DFT results

Calculations on orthorhombic In2GaAsSb2 [Imm2, #44] with HSE06+D3(BJ) (remark: doubtful: the step to a band edge, which was taken from another method's bands, may not hold here) yield a theoretical energy band gap of 0.00 eV.

With PBE0@PBE, we obtain for a two-dimensional structure of δ-GaSe (number of layers: 4) a theoretical energy band gap of 2.63 eV. In experiments on GaSe (P63mc), the band gap is 3.5 eV (film, 1 layer, 77 K, scanning tunnelling spectroscopy).

With HSE06@PBE, we obtain for the (11-20) face of rhombohedral Ba2PCl [R-3m, #166] (9.1 Å thin film) a theoretical energy band gap of 1.84 eV.

With HSE06@PBE, we obtain for the (11-20) face of trigonal CdZnTe2 [P3m1, #156] (9.0 Å thin film) a theoretical energy band gap of 2.41 eV.

Calculations on monoclinic InGaS3 [C2/m, #12] with HSE06@PBE yield a theoretical energy band gap of 1.73 eV. Experiment gives InGaS3 (P61) a band gap of 2.73 eV (imaging spectroscopic ellipsometry).

With HSE06@PBE, we obtain for a two-dimensional structure of GaS a theoretical energy band gap of 3.25 eV.

Calculations on orthorhombic In4AlB3Sb4As4 [Imm2, #44] with DFT (PBEsol) yield a theoretical energy band gap of 0.00 eV.

With BLYP, we obtain for a film with its surfaces parallel to the (100) planes of GaAlO3 (film thickness ~12 Å, plane indexed on the ordered lattice, Sc replacing the outermost Al atoms) a theoretical energy band gap of 3.36 eV.

Calculations on the (110) face of cubic Li2PdIn [F-43m, #216] (6.7 Å thin film) with PW91 yield a theoretical energy band gap of 0.00 eV.

With DFT (PBE), we obtain for the (11-20) face of rhombohedral Cd5S3Se2 [R3m, #160] (6.4 Å thin film) a theoretical energy band gap of 1.62 eV.

Calculations on CsCl-type MgRh [Pm-3m, #221] with DFT (PBEsol) yield a theoretical energy band gap of 0.00 eV.

With DFT (PBE), we obtain for monoclinic CdZnSb3I [Cc, #9] a theoretical energy band gap of 0.98 eV.